According to r²SCAN+U, NiIn2O5 (space group Pnma) has a density ρ of 6.87 g/cc and an energy above the lowest-energy combination of other phases of 130 meV atom⁻¹.
According to r²SCAN+DMFT at 600 K with a fixed double counting, Co6PdPt (space group P-6m2) has a DMFT magnetic-ion character of the band-edge states (lesser of the two edge values, 0 if there is no gap or a broad band defines it) of 0.00 %.
According to r²SCAN+rVV10, Cu2ZnAs2 (space group P3m1) has a formation energy from the elements of 0.03 eV per atom.
At the DFT-r2SCAN level, InGeRuO6 (space group P-31c) shows a formation energy from the elements of -1.54 eV per atom.
According to DFT-r2SCAN, Co4Si3 (space group Cmcm) has a maximum local moment m_max of 1.16 μB, a saturation magnetic polarisation J_s of 0.09 T and a Fermi-level spin polarization magnitude of 10 %.
According to r²SCAN+U, CoO (space group P42/mmc) has a calculated minimum direct energy gap of 2.05 eV.
According to DFT-r2SCAN, TaZn (space group R-3m) has a density ρ of 13.21 g/cc, an energy above the lowest-energy combination of other phases of -1 meV atom⁻¹, a cohesive energy E_c of 4.86 eV per atom and a density of states at the Fermi level of 0.38 per eV per atom.
According to r²SCAN+rVV10, ScSbN (space group P4mm) has a density ρ of 5.69 g/cc, an energy above the lowest-energy combination of other phases of 44 meV atom⁻¹, a cohesive energy E_c of 5.40 eV per atom and a density of states at the Fermi level of 0.16 per eV per atom.
At the DFT-r2SCAN level, Ag3AlGe2 (space group Pmma) shows a volume of 18.8 Å3/atom.
At the DFT-r2SCAN level, Y2ScZrO5N (space group R3m) shows a total magnetic moment per atom of 0.00 μB per atom.
According to r²SCAN+rVV10, Sc2Ge2Te5 (space group R-3m) has a formation energy from the elements of -0.75 eV per atom.
At the r²SCAN+rVV10 level, SrB2O3(OH)2 (space group P212121) (no spin) shows a volume of 8.6 Å3/atom.
According to r²SCAN+rVV10, ZnS (space group P42/mnm) has a density ρ of 3.98 g/cc and a cohesive energy E_c of 3.29 eV per atom. When ZnS (wurtzite, P63mc) is measured, the density is 4.09 g/cm³ (natural mineral). When ZnS (zinc blende, F-43m) is measured, the cohesive energy is 609 kJ/mol.
At the DFT-r2SCAN level, KCaGd4YO5Cl6 (space group P3) shows a formation energy from the elements of -3.08 eV per atom.
According to r²SCAN+U, SrFe2O5 (space group Pbam) has a volume of 12.0 Å3/atom.
According to DFT-r2SCAN, CaGa5Si3 (space group Pm) has a total magnetic moment per atom of 0.00 μB per atom.
At the DFT-r2SCAN level, Sr2RuIO6 (space group P-1) shows a volume of 15.6 Å3/atom.
According to r²SCAN+rVV10, CoPt2IrTe6 (space group P-1) has a calculated band gap E_g of 0.00 eV.
At the r²SCAN+rVV10 level, CuPCl (space group Cmcm) shows a total magnetic moment per atom of 0.00 μB per atom.
According to DFT-r2SCAN, hexagonal VB2 has a modulus of elasticity in shear of 256.3 GPa and a Young's modulus of 597 GPa. In experiments on VB2 (P6/mmm), the Young's modulus is 510 GPa.
According to r²SCAN+U, CaMnO(SeO3) (space group P21/c) has a volume of 14.2 Å3/atom.
According to r²SCAN+U, LiMn2Ti2VO8 (space group P43212) (element: Li) has an average lithium binding energy of 2.86 eV, an average open-circuit voltage (OCV) for full lithium removal of 2.86 V, a relative volume increase over the lattice with all lithium extracted of -0.1 %, a decomposition energy after full lithium extraction (negative if stable) of 29 meV atom⁻¹ and a maximum strain on full Li extraction of 0.5 %.
According to r²SCAN+rVV10, YNiTiS5 (space group Cm) has a formation energy from the elements of -1.38 eV per atom.
According to DFT-r2SCAN, the (101) surface of post-aragonite BaCO3 has an E_surf of 0.38 J m-2.
At the DFT-r2SCAN level, ThGeO4 (space group I41/a) shows a calculated minimum direct energy gap of 4.88 eV.
At the DFT-r2SCAN level, Ba3Ni2O6 (space group I4/mmm) shows a formation energy from the elements of -2.05 eV per atom.
At the DFT-r2SCAN level, Zr3TiN5 (space group Cm) shows a calculated band gap E_g of 0.00 eV.
According to r²SCAN+rVV10, LaHfO2(AsO4) (space group P21/c) has a formation energy from the elements of -2.97 eV per atom.
According to r²SCAN+U, MnF3 (space group R-3) has a volume of 13.4 Å3/atom. In the lab, MnF3 (C2/c) shows a volume of 12.55 Å³/atom (diffraction).
According to r²SCAN+rVV10, Cu3AlP2 (space group P3m1) (spin-restricted) has a formation energy from the elements of -0.28 eV per atom.
According to G0W0 from HSE06, K4CdO3 (space group Imm2) has a minimum direct G0W0 band gap (HSE06 starting point) of 3.63 eV and a smallest vertical gap relative to the band gap E_g, both from HSE06-based G₀W₀ of 0.06 eV.
According to DFT-r2SCAN, Ti3RuGa2Ge3 (space group P21/c) has a volume of 16.1 Å3/atom.